Calculated properties

Calculations on the (001) surface of TaNSe (P21/c) (5.6 Å film) with r2SCAN+rVV10 yield an E_vac − E_CBM of 5.34 eV.

With DFT (LDA), we obtain for a (010) slab of B₃N₂P (Cm, monoclinic) (8.0 Å thick film) a work function Φ of 5.99 eV.

With DFT-PBE, we obtain for a (001) slab of clinopyroxene magnesium metagermanate (5.1 Å thick film) a mean distance to the closest neighbouring atom of 1.800 angstrom, a distance between the top and bottom atomic planes of the slab of 4.420 angstrom and a separation of the closest pair of atoms of 1.694 angstrom.

Calculations on a (110) slab of ordered Sn₀.₅Ge₀.₅Se (Cmc2₁, orthorhombic) (8.3 Å thick film) with DFT-PBE yield a γ_surf of 0.16 J m⁻².

With DFT-PBEsol, we obtain for a (010) slab of AgCuS (silver copper sulfide) (Cmcm, orthorhombic) (13.4 Å thick film) an E_vac − E_CBM of 4.60 eV.

Calculations on a (112̄0) slab of AsGa₃PSb (P3m1, trigonal) (8.1 Å thick film) with MS2 yield an E_vac − E_CBM of 4.08 eV.

With DFT (LDA), we obtain for a sheet of As2Sb2Se3Te3 (Cm) (2 layers) (remark: doubtful) a valence band maximum below the vacuum level of 4.59 eV.

With DFT-PBEsol, we obtain for FeS₂Se₂Ti₂ (C2/m, monoclinic) a lowest optical phonon frequency at Γ (imaginary shown as negative) of 126.0 cm⁻¹.

With HSE06@PBE, we obtain for a (100) slab of ZrO₂ (zirconium dioxide) (Pca2₁, orthorhombic) (5.3 Å thick film) a valence band maximum below the vacuum level of 8.55 eV.

With DFT-r2SCAN, we obtain for a (110) slab of ordered Zr₀.₅Ti₀.₅Si₂ (F222, orthorhombic) (8.5 Å thick film) (remark: doubtful: it includes the strain energy of another functional's geometry) a γ_surf of 2.06 J m⁻².

Calculations on N₂Ti₃ (R3̄c, rhombohedral) with DFT-r2SCAN yield a lattice parameter along the a axis of 5.180 angstrom, a c-axis length of 14.44 angstrom, a crystallographic density Dx of 5.097 g/cm^3, a mean distance to the closest neighbouring atom of 2.069 angstrom and a separation of the closest pair of atoms of 2.069 angstrom.

With PET-OMAD-S (machine-learned potential), we obtain for a (100) slab of AuPd (P4/nmm, tetragonal) (7.2 Å thick film) a γ_surf of 1.60 J m⁻².

Calculations on a (112̄0) slab of hexagonal close-packed ruthenium metal (5.4 Å thick film) with SevenNet-l3i5 (machine-learned potential) yield a γ_surf of 3.56 J m⁻².

Calculations on the (110) surface of zinc-blende SiGe (F-43m) (9.8 Å film, hydrogen-capped) with DFT-PBE (remark: doubtful: it includes the strain energy of another functional's geometry) yield a surface formation energy with respect to the bulk and H₂ molecules of 0.229 J m⁻².

With Stillinger-Weber (force field), we obtain for CdZn2Te3 (P3m1) a volume of 30.1 Å³/atom.

Calculations on a (101̄0) slab of α-tantalum hemicarbide (P3̄m1, trigonal) (8.1 Å thick film) with DFT-PBE yield a near-Fermi-level density of states (DOS, window half-width ≈ 0.2 eV) of 0.833 states/eV per atom.

With r2SCAN+D3(BJ), we obtain for a sheet of MoS₂Te₂W (Cm, monoclinic) (2L) a cleavage energy Ecl of 0.41 J m⁻².

Calculations on a (110) slab of zinc-blende Sn₀.₅Ge₀.₅ (hydrogen-terminated film, 6.5 Å thick) with DFT-r2SCAN yield an E_vac − E_CBM of 3.52 eV.

With DFT-PBEsol, we obtain for a (010) slab of AgAlSSe (Cc, monoclinic) (8.2 Å thick film) an E_vac − E_CBM of 3.98 eV.

Calculations on 3C-silicon carbide with PET-OMat-S+D3(BJ) (machine-learned potential) yield an enthalpy of formation of -0.32 eV/atom. As measured, it has a formation enthalpy of -73.1 kJ/mol (give or take 0.033, at 298 K).

With DFT-PBEsol, we obtain for CoNiB2 (C2/m) a lattice parameter along the a axis of 7.216 angstrom, a unit cell dimension b of 2.865 angstrom, a c-axis length of 5.966 angstrom, a crystallographic density Dx of 7.500 g/cm^3, a mean distance to the closest neighbouring atom of 1.931 angstrom and a conventional-cell β of 90.11 degrees.

Calculations on a sheet of CrRu2O6 with DFT-PBE (remark: doubtful) yield a net magnetic moment μ of 0.28 μ_B/atom.

Calculations on Br₆Cl₆KRb₃Se₂ (R3m, rhombohedral) with PBE+D3(BJ) yield a volume of 30.1 Å³/atom.

Calculations on a (111) slab of α-tin (hydrogen-terminated film, 15.1 Å thick) with revPBE+D3(BJ) yield a valence band maximum below the vacuum level of 4.47 eV.

Calculations on ordered Al₁.₅In₀.₅O₃ (R3, rhombohedral) with DFT-PBE yield a crystallographic density Dx of 4.976 g/cm^3, a mean distance to the closest neighbouring atom of 1.912 angstrom, a lattice parameter along the a axis of 5.005 angstrom, a c-axis length of 13.46 angstrom, an In–neighbour distance averaged over the 6 closest atoms of 2.194 angstrom and an Al–neighbour distance averaged over the 6 closest atoms of 1.953 angstrom.

With DFT-PBE, we obtain for CoAuAs2S2 (P21) an enthalpy of formation of -0.17 eV/atom.

Calculations on FeNi (Pmma, orthorhombic) with DFT-r2SCAN yield a lattice parameter along the a axis of 4.160 angstrom, a unit cell dimension b of 2.501 angstrom, a c-axis length of 4.332 angstrom, a crystallographic density Dx of 8.439 g/cm^3, a mean distance to the closest neighbouring atom of 2.470 angstrom and a separation of the closest pair of atoms of 2.470 angstrom. In the lab, FeNi (tetrataenite, P4/mmm) shows a density of 8.28 g/cm³.

Calculations on a neutral W-on-Ti antisite in TiWAl6 (P4/mmm) (32-atom cell) with revTPSS yield a near-Fermi-level density of states (DOS, window half-width ≈ 0.4 eV) of 0.352 states/eV per atom.

With DFT-PBEsol, we obtain for a (110) slab of Rb₂NiF₆ (rubidium hexafluoronickelate(IV)) (Fm3̄m, cubic) (11.9 Å thick film) a computed energy gap of 1.43 eV.

Calculations on a sheet of ordered HfS₀.₅Se₁.₅ (Pm, monoclinic) (1-layer slab) with r2SCAN+D3(BJ) yield a hole conductivity effective mass (directional harmonic mean) of 0.207 m0.

Calculations on a (100) slab of AsIn₃PSb (Imm2, orthorhombic) (4.4 Å thick film) with DFT-PBE yield a valence band maximum below the vacuum level of 4.74 eV.

With DFT-HSE06, we obtain for rock-salt ZnO (Fm-3m) a computed energy gap of 2.65 eV. As measured, ZnO (hexagonal) has a band gap of 3.3 eV (298 K, direct, approximate).